{"formula": "FeCu4S4", "sg": "I-42m", "xc": "HSE06", "magnetic moment per atom [Bohr magnetons per atom]": 0.44}
{"formula": "TiVRhGa", "sg": "F-43m", "case": "(110) slab, 6.5 Å slab", "xc": "r2SCAN", "magnetic moment per atom [Bohr magnetons per atom]": 0.75}
{"formula": "CrCo5", "sg": "Cm", "case": "(010) slab, 6.2 Å slab", "xc": "r2SCAN", "remark": "doubtful: the cells may be in different spin or electronic states, so their differences needn't come from the stated change", "magnetic moment per atom [Bohr magnetons per atom]": 2.12}
{"formula": "Mn2RhAuSb2", "sg": "P-4m2", "xc": "PBEsol", "magnetic moment per atom [Bohr magnetons per atom]": 1.34}
{"formula": "CoAsO4", "sg": "Imma", "case": "(110) slab, 4.0 Å slab", "xc": "HSE06", "magnetic moment per atom [Bohr magnetons per atom]": 0.33}
{"formula": "RuFe2Al3", "sg": "P4/mmm", "case": "(110) slab, 8.2 Å slab", "xc": "r2SCAN", "magnetic moment per atom [Bohr magnetons per atom]": 0.73}
{"formula": "YScMn2CSi2", "sg": "Cm", "case": "(010) surface, 9.2 Å film", "xc": "HSE06", "magnetic moment per atom [Bohr magnetons per atom]": 0.97}
{"formula": "Ca2MnBr6", "sg": "C2/m", "case": "2D sheet, 2 ML", "xc": "HSE12s", "magnetic moment per atom [Bohr magnetons per atom]": 0.56}
{"formula": "Ir3Rh3Co10", "sg": "C2", "xc": "PBEsol", "magnetic moment per atom [Bohr magnetons per atom]": 0.95}
{"formula": "VPd3", "sg": "P63/mmc", "xc": "PBEsol+SOC", "magnetic moment per atom [Bohr magnetons per atom]": 0.27}
{"formula": "HfFeGe", "sg": "I4/mmm", "xc": "r2SCAN", "magnetic moment per atom [Bohr magnetons per atom]": 0.86}
{"formula": "Fe2Co3", "sg": "R-3m", "case": "(10-11) slab, 4.2 Å slab", "xc": "BEEF-vdW", "remark": "not the ground state", "magnetic moment per atom [Bohr magnetons per atom]": 2.11}
{"formula": "Co2PtSi2", "sg": "P4/mbm", "case": "(100) slab, 9.9 Å slab", "xc": "r2SCAN", "magnetic moment per atom [Bohr magnetons per atom]": 0.23}
{"formula": "Mn2Hg5", "sg": "P4/mbm", "case": "(100) slab, 9.7 Å slab", "xc": "LDA", "magnetic moment per atom [Bohr magnetons per atom]": 1.13}
{"formula": "rock-salt neodymium(III) nitride", "xc": "HSEsol", "magnetic moment per atom [Bohr magnetons per atom]": 1.50, "expt.": "saturation moment per atom 1.55 μB (NaCl type, 0 K)"}
{"formula": "MnPt3Cu", "sg": "Cmcm", "case": "(110) slab, 7.6 Å slab", "xc": "HSE12s", "remark": "not the ground state", "magnetic moment per atom [Bohr magnetons per atom]": 1.02}
{"formula": "TaMnGe", "sg": "P-62m", "case": "(10-10) slab, 16.7 Å slab", "xc": "PBEsol", "magnetic moment per atom [Bohr magnetons per atom]": 0.37}
{"formula": "K2VBr6", "sg": "C2/m", "case": "(001) slab, 17.8 Å slab", "xc": "HSE06", "magnetic moment per atom [Bohr magnetons per atom]": 0.11}
{"formula": "BaFeO6I", "sg": "P312", "case": "(11-20) slab, 7.9 Å slab", "xc": "TASK", "remark": "not the ground state", "magnetic moment per atom [Bohr magnetons per atom]": 0.41}
{"formula": "TiHg", "sg": "P4/mmm", "case": "(101) slab, 14.4 Å slab", "xc": "r2SCAN", "remark": "doubtful", "magnetic moment per atom [Bohr magnetons per atom]": 0.61}
{"formula": "LaYMo2O8", "sg": "I-4m2", "xc": "HISS", "magnetic moment per atom [Bohr magnetons per atom]": 0.17}
{"formula": "USeTe", "sg": "Pnma", "xc": "PBEsol+SOC", "magnetic moment per atom [Bohr magnetons per atom]": 0.54, "expt.": "saturation moment per atom 0.54 μB (magnetisation)"}
{"formula": "A-site-ordered perovskite YMn3Al4O12", "xc": "LDA", "remark": "not the ground state", "magnetic moment per atom [Bohr magnetons per atom]": 0.60}
{"formula": "CrRuIrGa", "case": "thin film exposing the (110) face, thickness of about 10 Å, with substitution of the outermost Cr by Mn", "xc": "PBEsol", "magnetic moment per atom [Bohr magnetons per atom]": 0.56}